Calculated properties

When BiO2 in C2/c (+3% [001] uniaxial strain) is calculated with r2SCAN+D4 (remark: without LO-TO splitting), the maximum zone-center phonon frequency (no LO-TO splitting) is 670 1/cm. When InGa6As7 in R3m is calculated with PET-OMAD-S (machine-learned potential) (remark: without LO-TO splitting), the maximum zone-center phonon frequency (no LO-TO splitting) is 265 1/cm. When In3GaSbAs3 in Amm2 is calculated with optPBE-vdW (remark: without LO-TO splitting), the maximum zone-center phonon frequency (no LO-TO splitting) is 215 1/cm. When AgIn3Sb2Te2 in P-4m2 (+3% equibiaxial strain in (001)) is calculated with DFT (PBEsol) (remark: without LO-TO splitting), the maximum zone-center phonon frequency (no LO-TO splitting) is 170 1/cm. We ran SevenNet-l3i5 (machine-learned potential) on CsIrSe2 in P-3m1 (remark: without LO-TO splitting) and found that its maximum zone-center phonon frequency (no LO-TO splitting) is 185 1/cm. When Au4Sn2Se3STe2 in P1 is calculated with DFT (PBEsol) (remark: without LO-TO splitting), the maximum zone-center phonon frequency (no LO-TO splitting) is 357 1/cm. When ordered KSrAs0.5P0.5 in P-4m2 (lattice fixed to that of K2Ba2AsP) is calculated with DFT (PBEsol) (remark: without LO-TO splitting), the maximum zone-center phonon frequency (no LO-TO splitting) is 173 1/cm. When As2O3 in P31c (at 7.5 GPa) is calculated with DFT (PBEsol) (remark: without LO-TO splitting), the maximum zone-center phonon frequency (no LO-TO splitting) is 705 1/cm. Experimentally, As2O3 (P21/c) at ambient pressure has a highest zone-centre phonon of 814 cm⁻¹ (Raman). We ran DFT (PBEsol) on β-V2N in P-31m (remark: without LO-TO splitting) and found that its maximum zone-center phonon frequency (no LO-TO splitting) is 690 1/cm. We ran SevenNet-0 (machine-learned potential) on Gd3ScO in Pm-3m (external pressure of 6 GPa) (remark: not the ground state; without LO-TO splitting) and found that its maximum zone-center phonon frequency (no LO-TO splitting) is 185 1/cm. When GaAl2N3 in Imm2 (external pressure of 3 GPa) is calculated with r2SCAN meta-GGA (remark: without LO-TO splitting), the maximum zone-center phonon frequency (no LO-TO splitting) is 749 1/cm. We ran r2SCAN meta-GGA on Pd2Cu in I4/mmm (on the lattice of Au2Cu) (remark: without LO-TO splitting) and found that its maximum zone-center phonon frequency (no LO-TO splitting) is 164 1/cm. We ran DFT (PBEsol) on open-framework Si (Si24) (remark: without LO-TO splitting) and found that its maximum zone-center phonon frequency (no LO-TO splitting) is 529 1/cm. When Si (diamond, Fd-3m) is measured, the highest zone-centre phonon is 520.2 cm⁻¹ (single crystal, 298 K, Raman scattering). We ran MACE-MPA-0 (machine-learned potential) on LaTaNi2Ge2 in P-3m1 (remark: without LO-TO splitting) and found that its maximum zone-center phonon frequency (no LO-TO splitting) is 217 1/cm. When CdB2GeO6 in R-3 is calculated with r2SCAN meta-GGA (remark: without LO-TO splitting), the maximum zone-center phonon frequency (no LO-TO splitting) is 1233 1/cm. We ran r2SCAN+D3(BJ) on Ge3Ga3Sb3SeS2 in P31m (-1% [11-20] uniaxial strain) (remark: without LO-TO splitting) and found that its maximum zone-center phonon frequency (no LO-TO splitting) is 304 1/cm. When In4NAs2Sb in I-42m (at 0.5 GPa) is calculated with DFT-LDA (remark: without LO-TO splitting), the maximum zone-center phonon frequency (no LO-TO splitting) is 494 1/cm. We ran r2SCAN meta-GGA on Fe3Ag3O4 in R-3m (remark: not the ground state; without LO-TO splitting) and found that its maximum zone-center phonon frequency (no LO-TO splitting) is 629 1/cm. When β-GaS in P63/mmc (+3.6% shear strain between [1-100] and [0001]) is calculated with PET-MAD-S 1.6+D3(BJ) (machine-learned potential) (remark: without LO-TO splitting), the maximum zone-center phonon frequency (no LO-TO splitting) is 366 1/cm. When unstrained GaS (β, P63/mmc) is measured, the highest zone-centre phonon is 359.9 cm⁻¹ (298 K, A1g mode, Raman). We ran PET-OMat-S (machine-learned potential) on MgRuIrAl in F-43m (remark: without LO-TO splitting) and found that its maximum zone-center phonon frequency (no LO-TO splitting) is 342 1/cm. When TiPS in Immm is calculated with HSE06 hybrid DFT (remark: without LO-TO splitting), the maximum zone-center phonon frequency (no LO-TO splitting) is 481 1/cm. We ran HSE06 hybrid DFT on PbCd5S6 in R3 (lattice fixed to that of PbCd5Se6) (remark: without LO-TO splitting) and found that its maximum zone-center phonon frequency (no LO-TO splitting) is 253 1/cm. We ran PET-OMat-S (machine-learned potential) on Sc3Pt2 in P-3m1 (remark: without LO-TO splitting) and found that its maximum zone-center phonon frequency (no LO-TO splitting) is 244 1/cm. When NaScRuH6 in F-43m (on the lattice of NaYRuH6) is calculated with r2SCAN meta-GGA (remark: without LO-TO splitting), the maximum zone-center phonon frequency (no LO-TO splitting) is 1885 1/cm. We ran EAM (force field) on Ti2TaAl9 in Fmmm (remark: doubtful: it relaxed to a cell whose proportions differ from the given one's by over 8%; without LO-TO splitting) and found that its maximum zone-center phonon frequency (no LO-TO splitting) is 298 1/cm. We ran MACE-MPA-0 (machine-learned potential) on rutile GeO2 in P42/mnm (+1.5% shear, axes [001] and [100]) (remark: without LO-TO splitting) and found that its maximum zone-center phonon frequency (no LO-TO splitting) is 775 1/cm. Experiment gives unstrained GeO2 (rutile, P42/mnm) a highest zone-centre phonon of 870 cm⁻¹ (single crystal, B2g, Raman). We ran DFT (PBEsol) on YbHgSn in P63mc (-1% equibiaxial strain in (0001)) (remark: without LO-TO splitting) and found that its maximum zone-center phonon frequency (no LO-TO splitting) is 148 1/cm. We ran CHGNet 0.3.0 (machine-learned potential) on Na2Rh in Fm-3m (external pressure of 3 GPa) (remark: without LO-TO splitting) and found that its maximum zone-center phonon frequency (no LO-TO splitting) is 189 1/cm. We ran HSE06 hybrid DFT on ordered GaP0.25As0.5Sb0.25 in I-4 (-2% [110] uniaxial strain) (remark: without LO-TO splitting) and found that its maximum zone-center phonon frequency (no LO-TO splitting) is 350 1/cm. We ran DFT (PBEsol) on CdMg2S2Se in Imm2 (remark: without LO-TO splitting) and found that its maximum zone-center phonon frequency (no LO-TO splitting) is 337 1/cm. When NiGaP in F-43m is calculated with DFT-LDA (remark: without LO-TO splitting), the maximum zone-center phonon frequency (no LO-TO splitting) is 237 1/cm. When RuSn2 in I4/mcm (+2% equibiaxial strain in (110)) is calculated with r2SCAN meta-GGA (remark: without LO-TO splitting), the maximum zone-center phonon frequency (no LO-TO splitting) is 214 1/cm.